According to HSE06 hybrid DFT, HfTaInAl in P4mm has a N(E) within ~0.2 eV of E<sub>F</sub> of 0.379 states/eV per atom, a polycrystalline shear modulus in the Voigt-Reuss-Hill approximation of 71.28 GPa, an isotropic Young's modulus in the Voigt–Reuss–Hill (VRH) scheme of 181.1 GPa, an elastic stiffness coefficient c<sub>11</sub> of 270.4 GPa, an elastic stiffness coefficient c<sub>12</sub> of 56.66 GPa and an elastic stiffness coefficient c<sub>13</sub> of 80.35 GPa.

At the rVV10 level, MgTiAuLi in F-43m shows an elastic stiffness coefficient c<sub>44</sub> of 73.16 GPa, a Poisson's ratio from the Hill-averaged bulk and shear moduli of 0.260, a longitudinal sound velocity v<sub>l</sub> (polycrystalline) of 4.647 km s⁻¹, a polycrystalline shear wave velocity of 2.647 km s⁻¹ and a θ<sub>D</sub>^el of 342.5 K.

According to DFT-LDA, Ti3N4 in R-3m has an elastic stiffness coefficient c<sub>44</sub> of 123.5 GPa, a Poisson's ratio from the Hill-averaged bulk and shear moduli of 0.344, a longitudinal sound velocity v<sub>l</sub> (polycrystalline) of 8.559 km s⁻¹, a polycrystalline shear wave velocity of 4.170 km s⁻¹ and a θ<sub>D</sub>^el of 657.8 K.

According to HSE06 hybrid DFT, Co<sub>2</sub>NbV in P4/mmm has a calculated E<sub>g</sub> of 0.00 eV.

At the TPSS level, SrLaIr in P3m1 shows an atomic volume of 35.7 Å³/atom.

According to r2SCAN meta-GGA, ordered In<sub>0.2</sub>Ga<sub>0.8</sub>As<sub>0.4</sub>Sb<sub>0.6</sub> in Imm2 (+1% isotropic strain within the (001) plane) has a longest As bond length in the first coordination shell of 2.667 Å and an ε<sub>zz</sub> (z normal to the (001) plane) of -0.901 %.

According to r2SCAN meta-GGA, BaZrAg in P4/nmm has a volumetric mass density of 6.005 g/cc, an average nearest-neighbor distance of 3.129 Å, a unit-cell edge length a of 4.757 Å, a cell length c of 8.222 Å and an average of the 4 shortest interatomic distances from the Ag site of 2.897 Å.

At the DFT (PBEsol) level, Zr2NbC in P-6m2 shows a ΔH<sub>f</sub> of -0.40 eV per atom.

According to DFT-LDA, Co<sub>3</sub>PtNi<sub>2</sub> in P3m1 has a magnetization M of 1.10 Bohr magnetons per atom.

According to DFT (PBEsol), Ba<sub>2</sub>Mg<sub>3</sub>Al in R-3m has a lowest optical-branch frequency at the BZ center (negative for an imaginary mode) of 81.29 cm-1, a basal-plane resistivity due to electron-phonon scattering at 300 K of 65.20 μΩ·cm, a ρ<sub>c</sub> (phonon-limited, 300 K) of 50.24 μΩ·cm, an electron-phonon coupling constant λ of 0.552 and an electron mean free path λ (300 K) of 3.649 nm.

According to DFT-LDA, Ba<sub>2</sub>PdO<sub>4</sub> in Cmmm has a polycrystalline shear modulus in the Voigt-Reuss-Hill approximation of 36.77 GPa, an isotropic Young's modulus in the Voigt–Reuss–Hill (VRH) scheme of 97.59 GPa, a Poisson's ratio from the Hill-averaged bulk and shear moduli of 0.327, a longitudinal sound velocity v<sub>l</sub> (polycrystalline) of 4.995 km s⁻¹, a polycrystalline shear wave velocity of 2.533 km s⁻¹ and a θ<sub>D</sub>^el of 320.0 K.

According to HSE06 hybrid DFT, CaSiF6 in Fm-3m has an average electron effective mass of 0.63 m_0.

At the PET-OMat-S (machine-learned potential) level, AgInSe2 in P3m1 shows a polycrystalline shear modulus in the Voigt-Reuss-Hill approximation of 11.78 GPa, an isotropic Young's modulus in the Voigt–Reuss–Hill (VRH) scheme of 32.29 GPa, a total energy with respect to the I-42d structure of 69.80 meV/atom, a Poisson's ratio from the Hill-averaged bulk and shear moduli of 0.370, a longitudinal sound velocity v<sub>l</sub> (polycrystalline) of 3.254 km s⁻¹ and a polycrystalline shear wave velocity of 1.478 km s⁻¹. Experiment gives AgInSe2 (tetragonal chalcopyrite, I-42d) a longitudinal speed of sound of 3.296 km/s (ceramic, ultrasonic resonance interference) and a transverse speed of sound of 1.515 km/s (ceramic, ultrasonic resonance interference).

According to r2SCAN meta-GGA, HfCuSn in P6<sub>3</sub>mc (under uniaxial strain of +2% in the [1-100] direction) has a strain averaged over the two transverse directions of -0.613 %.

At the r2SCAN meta-GGA level, BeZn<sub>4</sub>S<sub>4</sub>Te in R3m (under uniaxial strain of -1.2% in the [11-20] direction) (remark: without LO-TO splitting) shows a highest optical phonon frequency at Γ of 593 cm-1.

At the r2SCAN meta-GGA level, Au2HgGeS2Te2 in Fmm2 shows an atomic volume of 27.1 Å³/atom.